## Ag2CuAl2 [Imm2], neutral Al-on-Cu antisite, 35-atom cell, from the pure elements
PET-OMAD-S (machine-learned potential) results
E_form: -0.03 eV

## VIr3In2 [P4/mmm]
DFT-r2SCAN results
electronic DOS in a window of about ±0.2 eV centered on the Fermi energy: 0.678 states/eV per atom

## hexagonal silicon(IV) oxide [P6322], Fe_Si center, substituted fraction x = 1/12
HSEsol results
remark: doubtful
calculated width of the largest electronic gap close to E_F: 2.801 eV
measured: undoped SiO2 (amorphous, fused silica): band gap 9.0 eV (298 K)

## VRuRhZn [F-43m], (110) surface, 4.2 Å film
HISS+SOC results
work function φ: 4.82 eV

## Mo6Cr7 [R-3m], (10-11) surface, 12.3 Å film
DFT-r2SCAN results
work function φ: 4.23 eV

## monoclinic Cu2InSSe2 (010) [Cc], 5.9 Å slab
DFT-HSE06 results
electronic DOS in a window of about ±0.2 eV centered on the Fermi energy: 0.466 states/eV per atom

## orthorhombic Ba3OSn [Imma]
DFT-PBEsol results
cell length a: 7.623 Å
b-axis lattice constant: 10.78 Å
cell parameter along the c axis: 7.620 Å
measured: a = 7.676, b = 10.856, c = 7.676 Å (single crystal, 100 K, single-crystal XRD, on the paper's own axes)

## tetragonal As4Pd3Sr2Ti [P-4m2], neutral Pd_Ti center, 40-atom supercell, elemental reference states
r2SCAN+rVV10 results
E_form: 0.66 eV

## tetragonal Bi2CdSn (110) [I-42d], 4.7 Å slab
DFT-HSE06 results
ionization potential (IP): 4.88 eV

## tetragonal GaReSi [P4/nmm]
DFT-r2SCAN results
cell length a: 3.189 Å
cell parameter along the c axis: 8.025 Å
mass density: 11.56 g/cc
mean nearest-neighbour distance: 2.566 Å
shortest interatomic distance d_min: 2.528 Å
measured: a = 3.194, c = 8.054 Å (primitive tetragonal, ordered MoSi2-related, single crystal, 300 K, single-crystal X-ray diffraction)

## trigonal Se6TaTe2W3 [P3m1], As_Se center (site 6 of 6), substituted fraction x = 1/18
r2SCAN+rVV10+SOC results
remark: doubtful: it includes the strain energy of another functional's geometry
energy of substitution: 1.38 eV

## monoclinic Ge2HfO8Ti [Pm], S_O center (site 7 of 8), substituted fraction x = 1/32
DFT-HSE06 results
remark: doubtful: the cells may differ in a second way, such as a distortion that only some of them made, so their differences needn't come from the stated change
calculated width of the largest electronic gap close to E_F: 3.319 eV
calculated HOMO-LUMO energy gap ΔE_HL: 3.319 eV